r2SCAN predicts that Zn24V15O60(AsO4) (Cm) has a magnetic moment of 0.0 μB per atom.

LDA predicts that a (110)-oriented surface of La₄Pd₃Cu (Pmm2, orthorhombic) has a surface energy of 1.0 J/m².

r2SCAN predicts that He at an interstitial site in Zr₄AlC₃ (P6₃/mmc, hexagonal) has a binding energy of one added He atom of -2.08 eV, a volume that one added He atom takes up of 4.0 Å³ and a change of the cell's net moment with one He atom added of 0.00 μB.

r²SCAN+rVV10 gives Bi₆MoO₁₂ (R3̄, rhombohedral) a density of 8.94 g/cm³, an energy above competing phases of 27 meV/atom and a cohesive energy of 4.45 eV/atom.

r2SCAN predicts that Y₆UO₁₂ (R3̄, rhombohedral) has a formation energy of -3.8 eV per atom.

r2SCAN predicts that ferroelectric LiTaO₃ has a depth of the self-trapped electron's level of 0.90 eV and an electron self-trapping energy of 0.17 eV.

Experiment gives TlBSe3 (Cc) a volume of 24.00 Å³/atom (diffraction). r2SCAN predicts that TlBSe₃ (Cc, monoclinic) has a volume of 25 Å³ per atom.

r2SCAN gives TaMoB₂ (Amm2, orthorhombic) an elongation of the equilibrium shape of 1.02, a flatness of the equilibrium shape of 1.001, a share of the equilibrium shape on its main form of face of 54 %, a mean surface energy of the equilibrium shape of 3.00 J/m², a formation energy of a 5 nm particle of -0.450 eV per atom and a sphericity of the equilibrium shape of 0.93.

r²SCAN+U gives MnZrO₃ (R3̄, rhombohedral) a largest atomic moment of 4.23 μB, a magnetisation of 0.00 T and a lead of parallel spins over the best other order of -11 meV per magnetic atom.

r²SCAN (on a learned potential's structures, which DFT didn't relax again where its forces were small, with any size correction from that potential's own relaxations) gives rhombohedral LaGaO3 (R-3c) a migration barrier for interstitial Cu along the easiest path of 0.487 eV.

r²SCAN+rVV10 gives MnGe2I6 (P-31m) a calculated band gap of 2.5 eV.

r2SCAN predicts that MnCo₅Ga₂ (R3̄m, rhombohedral) has a formation energy of -0.2 eV per atom.

the study of a defect in HSE06 (with r²SCAN+rVV10's lattice and size correction) predicts that a Ti-for-Sb substitution in BiSb₃Te₆ (R3m, rhombohedral) has a defect's donor level by HSE06, below the conduction-band bottom of 0.51 eV and a defect's deepest level by HSE06, from the nearer band edge of 0.04 eV.

r2SCAN predicts that Ti₄TaC₅ (I4/m, tetragonal) has a density of 6.94 g/cm³, an energy above competing phases of -1 meV/atom, a cohesive energy of 7.45 eV/atom and a states at Fermi level of 0.20 per eV per atom.

PBE0 gives AgHf₁₄ZrO₃₂ (P1, triclinic) (remark: the magnetic order is undecided) a magnetic moment of 0.0 μB per atom.

r²SCAN+rVV10 gives InAlSe2 (I4/mcm) a shear modulus of 27 GPa and a Young's modulus of 65 GPa.